Simulation summary

Hf3Zr2N5 [C2/m], -2% uniaxial strain along [100]
functional: PET-MAD-S 1.6 (machine-learned potential)
volume per atom: 11.8 A^3/atom

Cu$_3$AuBr$_4$ [No. 139]
functional: PET-OMat-S (machine-learned potential)
volume per atom: 20.9 A^3/atom

PtNiGe [I-4m2], -0.75% biaxial strain in the (001) plane
functional: SevenNet-l3i5 (machine-learned potential)
volume per atom: 15.5 A^3/atom

MgHfSi2O7 [C2], -3% uniaxial strain along [010]
functional: DFT-PBE
volume per atom: 11.6 A^3/atom

V2Nb2MoC5 [R-3m]
functional: MACE-MPA-0 (machine-learned potential)
volume per atom: 10.3 A^3/atom

NaNiInF6 [P321]
functional: PBE+U
volume per atom: 13.3 A^3/atom

Ta$_3$Mo$_3$N$_4$ [No. 99], +0.5% [110] uniaxial strain
functional: SevenNet-0 (machine-learned potential)
volume per atom: 11.8 A^3/atom

wurtzite aluminum nitride, (0001)-plane biaxial strain: -1%
functional: DFT-PBE
volume per atom: 10.5 A^3/atom
experimental value: unstrained AlN (P63mc): volume 10.43 Å³/atom (diffraction)

Sc2Ir5NiB2 [P4/mbm]
functional: DFT-PBE
volume per atom: 13.3 A^3/atom

Mn [Im-3m]
functional: DFT-PBEsol
volume per atom: 10.4 A^3/atom
experimental value: Mn (I-43m): volume 12.20 Å³/atom (diffraction)

Ba$_2$TiSnO$_6$ [No. 38], +0.8% [100] uniaxial strain
functional: PET-OMat-S (machine-learned potential)
volume per atom: 14.2 A^3/atom

marcasite-type ruthenium diarsenide [No. 58], (001)-plane biaxial strain: +1%
functional: DFT-PBE
volume per atom: 17.4 A^3/atom
experimental value: unstrained RuAs2 (Pnnm): volume 16.61 Å³/atom (diffraction)

cubic rubidium tin iodide
functional: WC
volume per atom: 47.4 A^3/atom
experimental value: RbSnI3 (Pnma): volume 41.84 Å³/atom (diffraction)

Cd3SeTe2 [P3m1]
functional: DFT-PBEsol
volume per atom: 32.3 A^3/atom

MgSnO2 [P4mm]
functional: PBE+D3(BJ)
volume per atom: 17.2 A^3/atom

W [Im-3m]
functional: DFT (r2SCAN)
volume per atom: 15.7 A^3/atom
experimental value: volume 15.85 Å³/atom (diffraction)

anti-CdI2-type tungsten semicarbide
functional: PET-OMAD-S (machine-learned potential)
volume per atom: 12.4 A^3/atom

δ′-niobium mononitride
functional: rVV10
volume per atom: 11.0 A^3/atom
experimental value: volume 10.55 Å³/atom (diffraction)

CdSnSi2O6 [C2/c], +1.2% biaxial strain in the (001) plane
functional: DFT (r2SCAN)
volume per atom: 13.1 A^3/atom

WReO$_6$ [No. 123], pressure: 3 GPa
functional: PET-MAD-S 1.6 (machine-learned potential)
volume per atom: 13.2 A^3/atom

Ge9Si2C5 [Pm]
functional: PET-MAD-S 1.6 (machine-learned potential)
volume per atom: 16.4 A^3/atom

AuInSe$_2$ [No. 156]
functional: DFT-PBEsol
volume per atom: 27.4 A^3/atom

orthorhombic barium plumbate, -0.5% [100] uniaxial strain
functional: DFT (r2SCAN)
volume per atom: 15.8 A^3/atom
experimental value: unstrained BaPbO3 (Imma): volume 15.44 Å³/atom (diffraction)

AlGa$_2$Sb$_3$ [No. 44], pressure: 8 GPa
functional: DFT-PBEsol
volume per atom: 25.7 A^3/atom